First-principles data

Within PBEsol+DMFT at 600 K with a fixed double counting, paramagnetic, Fe2GeMn2 in I4/mmm (double counting: fixed, kelvin: 600) is found to have a paramagnet's gap by DMFT of 0.0 eV, a paramagnet's largest lasting local moment along one axis by DMFT of 3.2 μB and a largest instantaneous local moment along one axis by DMFT of 3.48 μB. FeO6P2 in I4122 was studied in r2SCAN+U, where its volume equals 28.8 Å³/atom. Experimentally, FeO6P2 (C2/c) has a volume of 12.09 Å³/atom (295 K, diffraction). C3Mo2V in P63/mmc was studied in DFT (PBE), where its magnetic moment equals 0.00 μB/atom. K2TaVN4 in C2221 (no spin) was studied in r2SCAN+rVV10, where its density equals 4.45 g/cm³ and its cohesive energy equals 5.33 eV/atom. CaGa2Ge2Li in P-3m1 was studied in DFT (PBE), where its formation energy equals -0.37 eV/atom. Within hybrid DFT (HSE06), CsPt2S3 in R-3m is found to have a calculated band gap of 2.18 eV. Within DFT (PBE), CuSiTi in Pnma is found to have a magnetic moment of 0.00 μB/atom. DyB3O6 in P1 was studied in hybrid DFT (HSE06) (remark: 4f levels left out), where its calculated least direct gap equals 7.24 eV. BeCl12Zr6 in R-3 was studied in r2SCAN+rVV10, where its volume equals 23.2 Å³/atom. BF2GdO2 in Cmcm was studied in DFT (PBE), where its formation energy equals -3.15 eV/atom. PRuV in Pnma was studied in DFT (r2SCAN), where its formation energy equals -0.80 eV/atom. Within DFT (PBE), HgK2Pt2Te4 in C2/m is found to have a magnetic moment of 0.00 μB/atom. WCr2Si6 in I4/mmm was studied in DFT (r2SCAN), where its shear modulus equals 195 GPa and its Young's modulus equals 451 GPa. AsBO3 in Pbcm was studied in DFT (r2SCAN), where its volume equals 12.7 Å³/atom. Within r2SCAN+U, MnNaO3 in R-3 is found to have a largest atomic moment of 2.35 μB, a magnetisation of 0.42 T, a size of the spin polarisation at Fermi level of 100 % and a lead of parallel spins over the best other order of 6 meV per magnetic atom. Within r2SCAN+U, Al2MnNiO6 in R3 is found to have a shear modulus of 135.9 GPa and a Young's modulus of 342 GPa.